Simulation summary

compound  symmetry  case  theory  remark  result  measured
Sn<sub>2</sub>ZnCdO<sub>6</sub>  R3, rhombohedral  -  DFT (PBE)  -  electron effective mass 0.16 m0  -
ordered Hf<sub>0.25</sub>Ti<sub>0.75</sub>O<sub>2</sub>  Immm, orthorhombic  +2.4% biaxial strain parallel to (001)  r2SCAN meta-GGA  doubtful  electron effective mass 0.92 m0  -
NbFeSn<sub>2</sub>O<sub>6</sub>  Pmm2, orthorhombic  -  rev-vdW-DF2  -  distance from Sn to its farthest first-shell neighbor 2.666 Å  -
CoAgZn2  P4/mmm  +1% biaxial strain in the (001) plane, other dimensions held  PW91  doubtful  electronic DOS in a window of about ±0.2 eV centered on the Fermi energy 0.515 states/eV per atom  -
ZnCu<sub>2</sub>Ni  P4/mmm, tetragonal  uniaxial [001] strain of -1.5%  r2SCAN meta-GGA  -  volume per atom 11.5 Å³ per atom  unstrained ZnCu2Ni (P4/mmm): volume = 12.01 Å³/atom (diffraction)
MgSiO<sub>3</sub> (magnesium metasilicate)  C2/m, monoclinic  uniaxial [010] strain of +1.5%  DFT (PBE)  -  computed energy gap 4.30 eV  unstrained MgSiO3 (enstatite, Pbca): band gap = 8.8 eV (300 K, normal-incidence specular reflectance)
MoZrS<sub>4</sub>  P-6m2, hexagonal  +1.6% [0001] uniaxial strain, lateral dimensions fixed  GFN1-xTB (tight binding)  doubtful: it relaxed to a cell whose proportions differ from the given one's by over 8%  strain-induced change in total energy 1.006 meV atom⁻¹; uniaxial stress (+ tensile, − compressive) 1.053 GPa  -
WNb<sub>3</sub>O<sub>8</sub>  C2/m, monoclinic  -2.25% biaxial strain parallel to (001)  DFT (PBEsol)  -  volume per atom 11.2 Å³ per atom  -
Mo4SSe7  Pm  -  HSE06@PBE  -  computed energy gap 1.26 eV  -
W2Mo2S3Se5  P3m1  -1% biaxial strain in the (0001) plane  PBE+D3(BJ)  -  electron effective mass 0.54 m0  -
Co<sub>5</sub>Fe<sub>6</sub>V  Cmmm, orthorhombic  +6.75% [100]/[010] shear strain  optB88-vdW  doubtful  electronic DOS in a window of about ±0.4 eV centered on the Fermi energy 0.910 states/eV per atom; DOS spin polarization near E<sub>F</sub> -49.37 %; largest atomic spin magnetic moment 2.709 μ_B  -
NbRu<sub>2</sub>HfO<sub>8</sub>  P2/m, monoclinic  -  SevenNet-l3i5 (machine-learned potential)  -  volume per atom 11.7 Å³ per atom  -